First-principles data

1. LaGe2TaO8 (space group I-4m2, no. 119): DFT (PBE) volume 13 Å³ per atom
2. NiPt2Fe (space group P4/mmm, no. 123), +2% isotropic strain within the (110) plane: r2SCAN meta-GGA (remark: doubtful) mean Fermi velocity 4.336 10⁵ m/s
3. V3Ga3N8 (space group P-6, no. 174): DFT (PBEsol) volume 13 Å³ per atom
4. zinc-blende tin monocarbide (space group F-43m, no. 216): DFT (PBEsol) volume 16 Å³ per atom
5. SnPbSSe (space group Pmm2, no. 25): DFT (PBE) longest distance from Sn to its first shell of neighbours 3.163 Å
6. AlGaPAs (space group R3m, no. 160), +0.5% isotropic strain within the (11-20) plane: DFT (PBEsol) lowest optical phonon at the zone centre (negative if imaginary) 81.17 cm⁻¹
7. Ta3Ti2C5 (space group C2/m): DFT (PBE) lattice constant a 9.881 Å, lattice constant b 4.437 Å, lattice constant c 6.988 Å, density 10.70 g/cm³, mean distance to the nearest neighbour 2.190 Å, β of the conventional cell 135.0 °
8. M'-yttrium orthotantalate: r2SCAN meta-GGA lowest optical phonon at the zone centre (negative if imaginary) 119.6 cm⁻¹
9. NbTi4N5 (space group R-3m, no. 166), at the lattice parameters of Hf4NbN5: rev-vdW-DF2 computed band gap 0.0 eV
10. CdMgSSe (space group P3m1, no. 156), -2.4% isotropic strain within the (10-10) plane: DFT (PBE) (remark: without LO-TO splitting) top optical phonon 305 cm⁻¹
11. α-lithium aluminium oxide (space group R-3m, no. 166), +1% isotropic strain within the (11-20) plane: GW (G₀W₀@PBE) computed smallest direct gap 9.554 eV
12. Ge6Si5C (space group P3m1, no. 156): PET-MAD-S 1.6 (machine-learned potential) volume 20 Å³ per atom
13. TlSbO2 (space group P4mm, no. 99), (001)-plane biaxial strain: -2.25%, cell clamped out of plane: PBE+D3(BJ) lowest optical phonon at the zone centre (negative if imaginary) 82.97 cm⁻¹, mean electronic relative permittivity 7.559, long-wavelength refractive index (mean over directions) 2.749
14. Ge3C (space group P-4m2, no. 115), -2.4% isotropic strain within the (110) plane: DFT (PBEsol) volume 16 Å³ per atom
15. Sr3ZrSn2O9 (space group Cmmm), +2% biaxial strain in the (010) plane, other dimensions held: rigid-ion Morse (force field) energy relative to the unstrained cell 12.58 meV/atom, mean in-plane stress, positive in tension 6.950 GPa
16. SnZnO2 (space group P4mm, no. 99): rev-vdW-DF2 mean electron mass 0.34 electron masses
17. calcium carbonate (CaCO3) (space group Pnma, no. 62): PBEsol+D3 (remark: doubtful: it includes the strain energy of another functional's geometry) energy of formation -2.4 eV per atom [measured: formation enthalpy = -1207.1 kJ/mol (aragonite)]
18. Li4GeSiSe6 (space group Cm, no. 8): PET-OMat-S (machine-learned potential) lowest optical phonon at the zone centre (negative if imaginary) 49.54 cm⁻¹
19. CoCdBr4, two-dimensional structure, +2% in-plane biaxial strain: SevenNet-0 (machine-learned potential) energy relative to the unstrained cell 4.289 meV/atom, mean in-plane stress, positive in tension 0.748 N/m
20. antifluorite dilithium telluride, [001] axis strained uniaxially by +2.25%: rSCAN (remark: without LO-TO splitting) top optical phonon 299 cm⁻¹
21. cobaltous bromide (CoBr2) (space group C2/m, no. 12): rev-vdW-DF2 computed band gap 0.0 eV [measured: CoBr2 (P-3m1): band gap = 3.0 eV (film, 1 layer, scanning tunnelling spectroscopy)]
22. CoGa2O4 (space group Fd-3m), +2% uniaxial strain along [110], other dimensions held: DFT (PBE) mean distance to the nearest neighbour 2.012 Å, shortest distance from Co to its first shell of neighbours 2.000 Å, longest distance from Co to its first shell of neighbours 2.016 Å
23. NbTaAsP (space group Imm2, no. 44), [010] axis strained uniaxially by +0.8%: r2SCAN meta-GGA computed band gap 0.0 eV
24. HfMn6Sn6 (space group P6/mmm), -0.75% biaxial strain in the (0001) plane: WC density of states within about 0.4 eV of the Fermi level 0.541 states/eV per atom, spin polarisation near the Fermi level -2.72 %, largest spin moment on one atom 2.336 μB [measured: unstrained HfMn6Sn6 (P6/mmm): ordered moment = 2.18 μB (powder, for Mn, 2 K, neutron diffraction)]